Calculated properties

compound; symmetry; case; functional; result; experimental value
Ti-Mo-Ru-Co compound TiMoRu3Co3; P4mm; -; PBEsol; "DOS within ~0.2 eV of EF 1.136 states/eV per atom; modulus of rigidity (Hill average) 132.2 GPa; Young's modulus E in the Hill approximation 342.5 GPa; elastic modulus C11 389.8 GPa; elastic modulus C12 224.2 GPa; elastic modulus C13 223.1 GPa"; -
rock-salt indium phosphide; -; (110)-plane biaxial strain: +1%, cell clamped out of plane; HSE06; "DOS within ~0.2 eV of EF 0.454 states/eV per atom; Fermi velocity averaged over the Fermi surface 7.614 10⁵ m/s; strain energy Es 2.372 meV per atom; average in-plane stress (σxx + σyy)/2 (tensile > 0) 1.866 GPa"; -
Co2B (dicobalt boride); I4/mcm; pressure: 8 GPa; LAK; "DOS within ~0.2 eV of EF 0.399 states/eV per atom; spin polarization near EF -51.87 %; maximum spin magnetic moment on a single atom 1.479 μB"; Co2B (tetragonal CuAl2-type, I4/mcm) at ambient pressure: ordered moment = 0.8 μB (for Co)
lanthanum silver telluride LaAgTe; P4/nmm; uniaxially strained by -1.5% along [100]; r²SCAN; "DOS within ~0.2 eV of EF 0.231 states/eV per atom; strain energy Es 0.954 meV per atom; tension-positive uniaxial stress -0.652 GPa"; -
Nb (niobium); Fd-3m; -; LDA; "DOS within ~0.2 eV of EF 0.955 states/eV per atom; ΔE vs. BCC 188.1 meV per atom"; -
TiAl2; Cmmm; -; MS-B86bl; DOS within ~0.2 eV of EF 0.425 states/eV per atom; -
calcium scandium sulfide CaScS2; P4/mmm; -; LAK; "DOS within ~0.2 eV of EF 0.381 states/eV per atom; Fermi velocity averaged over the Fermi surface 5.834 10⁵ m/s"; -
orthorhombic Ag3Sn; -; uniaxially strained by +0.75% along [010]; PBEsol; "DOS within ~0.2 eV of EF 0.257 states/eV per atom; strain energy Es 0.322 meV per atom; tension-positive uniaxial stress 0.600 GPa"; -
Li-Sr-Zr-Au compound LiSrZrAu; F-43m; -; MS2; "DOS within ~0.2 eV of EF 0.874 states/eV per atom; Fermi velocity averaged over the Fermi surface 2.355 10⁵ m/s"; -
ZrV2S2Se4; C2/m; -; BEEF-vdW; "DOS within ~0.2 eV of EF 0.473 states/eV per atom; spin polarization near EF 73.25 %; maximum spin magnetic moment on a single atom 1.106 μB"; -
lead germanide PbGe4; R3m; with the lattice vectors of SnGe4; OFR2; DOS within ~0.2 eV of EF 0.090 states/eV per atom; -
Ti-Ni-Ga compound Ti3Ni2Ga; P4/mmm; with the lattice vectors of Sc3Ni2Ga; r²SCAN; "DOS within ~0.2 eV of EF 0.835 states/eV per atom; spin polarization near EF -3.82 %; maximum spin magnetic moment on a single atom 0.952 μB; free-carrier plasma energy averaged over all directions 3.551 eV; basal-plane Drude plasma energy ħω_p 4.127 eV; unscreened plasma frequency along c 1.943 eV"; -
CaCu2GeSi; I4mm; -; HSE12+SOC; DOS within ~0.2 eV of EF 0.246 states/eV per atom; -
La-Ni-Al compound LaNi4Al; Cmmm; -; PBEsol; "DOS within ~0.2 eV of EF 0.467 states/eV per atom; free-carrier plasma energy averaged over all directions 3.280 eV; orientationally averaged ρλ figure of merit 19.84 10⁻¹⁶ Ω m²"; -
L21 TiCu2Al; -; -1.6% isotropic strain within the (001) plane; HSE06; "DOS within ~0.2 eV of EF 0.332 states/eV per atom; Fermi velocity averaged over the Fermi surface 6.395 10⁵ m/s; strain energy Es 2.609 meV per atom; average in-plane stress (σxx + σyy)/2 (tensile > 0) -1.998 GPa"; -
Y-Cu-Ag compound YCu4Ag; F-43m; -; WC; DOS within ~0.2 eV of EF 0.579 states/eV per atom; -